First-principles data

crystal & space group & case & functional & remark & result & observed \\
\hline
LaPb$_3$ & No. 221 & - & PBEsol & doubtful & Fermi-surface average of v$_F$ 5.220 10⁵ m/s & - \\
Zn$_2$HfSnO$_6$ & No. 146 & +1.2% biaxial strain in the (11-20) plane & PBEsol & - & calculated direct band gap 2.545 eV & - \\
SrZn$_2$Si$_2$ & No. 164 & - & r²SCAN & doubtful: it includes the strain energy of another functional's geometry & formation energy -0.10 eV per atom & - \\
InCuGa$_2$O$_4$ & No. 187 & - & MACE-MPA-0+D3(BJ) (machine-learned potential) & - & volume 12.1 Å^3/atom & - \\
Mg$_2$Cd$_4$Se$_3$Te$_3$ & No. 156 & - & MACE-MPA-0+D3(BJ) (machine-learned potential) & without LO-TO splitting & highest optical phonon frequency at Γ 292 cm-1 & - \\
open-framework Si (Si24) & Cmcm & +1.5% biaxial strain in the (100) plane & PBEsol & - & direction-averaged hole mass m$_h$ (harmonic mean) 0.295 m_0; strain energy E$_s$ 5.727 meV atom⁻¹; avg. in-plane stress (+ = tension) 2.785 GPa & unstrained Si (phase not stated): hole mass 0.16 m_e (smallest effective mass) \\
PbTaCSn & No. 156 & - & PBE & - & volume 22.1 Å^3/atom & - \\
SrIn2P2 & P63/mmc & +1.5% uniaxial strain along [0001] & MACE-MPA-0 (machine-learned potential) & - & strain energy E$_s$ 1.505 meV atom⁻¹; σ$_{uniaxial}$ (tensile > 0) 1.201 GPa & - \\
wurtzite SiGe & No. 186 & - & r²SCAN & - & calculated direct band gap 0.766 eV & - \\
Zn2SSe & P3m1 & +4.5% biaxial strain in the (0001) plane & PBEsol & - & volume 22.1 Å^3/atom & - \\
Y$_4$Pd$_4$SiBi & No. 83 & - & PET-OMAD-S (machine-learned potential) & - & min. optical phonon freq. at Γ (imag. as negative) 53.31 cm-1 & - \\
silicon(IV) oxide & No. 5 & - & PBEsol & - & volume 17.2 Å^3/atom & SiO2 (P3121): volume 12.56 Å³/atom (diffraction) \\
RhCo & No. 166 & +3% biaxial strain in the (0001) plane & PBE & - & volume 13.4 Å^3/atom & - \\
orthorhombic zinc germanium dinitride & - & +3% biaxial strain in the (001) plane & PBEsol & - & distance from germanium to the furthest atom in its first coordination sphere 1.908 Å; out-of-plane strain normal to (001) -1.523 % & - \\
Al$_3$AsSb$_2$ & No. 156 & - & GW (G₀W₀@PBE) & - & calculated energy gap 1.13 eV & - \\
MgGa2O4 & I4/mmm & - & PBE & doubtful & DOS near E$_F$ (about ±0.2 eV) 0.182 states/eV per atom & - \\